Task: estimate the PET-MAD-S 1.6 (machine-learned potential) result for CuAgHgSnS4 (I-4) (remark: without LO-TO splitting).
Answer: highest phonon wavenumber at q = 0 (without LO–TO splitting) 317 1/cm

Task: estimate the PET-OMAD-S (machine-learned potential) result for SnCd$_4$Te$_5$ (Immm) (remark: without LO-TO splitting).
Answer: highest phonon wavenumber at q = 0 (without LO–TO splitting) 123 1/cm

Task: estimate the rVV10 result for WMo2S5Te (P3m1) (+1% biaxial strain in the (0001) plane) (remark: without LO-TO splitting).
Answer: highest phonon wavenumber at q = 0 (without LO–TO splitting) 427 1/cm

Task: estimate the DFT-PBEsol result for half-Heusler PdTiGe (remark: without LO-TO splitting).
Answer: highest phonon wavenumber at q = 0 (without LO–TO splitting) 250 1/cm

Q: What does DFT-PBEsol give for CsCaAs (P4/nmm) (remark: without LO-TO splitting)?
A: The highest phonon wavenumber at q = 0 (without LO–TO splitting) is 217 1/cm.

Task: estimate the PET-OMAD-S (machine-learned potential) result for MoV$_3$ (Immm) (remark: without LO-TO splitting).
Answer: highest phonon wavenumber at q = 0 (without LO–TO splitting) 286 1/cm

Q: What does DFT-PBEsol give for In3Ga5P2As6 (R3m) (at 1 GPa) (remark: without LO-TO splitting)?
A: The highest phonon wavenumber at q = 0 (without LO–TO splitting) is 354 1/cm.

Task: estimate the DFT-PBEsol result for Bi2Si2O7 (C2/m) (at 6 GPa) (remark: without LO-TO splitting).
Answer: highest phonon wavenumber at q = 0 (without LO–TO splitting) 1016 1/cm

Task: estimate the GFN1-xTB (tight binding) result for zinc blende BAs (remark: without LO-TO splitting).
Answer: highest phonon wavenumber at q = 0 (without LO–TO splitting) 703 1/cm
When it is measured, the highest zone-centre phonon is 697.7 cm⁻¹ (zinc blende, single crystal, Raman spectroscopy).

Task: estimate the DFT-r2SCAN result for TlY$_2$RbS$_4$ (P$\bar{6}$m2) (remark: without LO-TO splitting).
Answer: highest phonon wavenumber at q = 0 (without LO–TO splitting) 312 1/cm

Q: What does DFT-PBEsol give for TaV2Mo5 (I4/mmm) (remark: without LO-TO splitting)?
A: The highest phonon wavenumber at q = 0 (without LO–TO splitting) is 318 1/cm.

Q: What does GFN1-xTB (tight binding) give for Sn5Si3 (Cm) (remark: without LO-TO splitting)?
A: The highest phonon wavenumber at q = 0 (without LO–TO splitting) is 358 1/cm.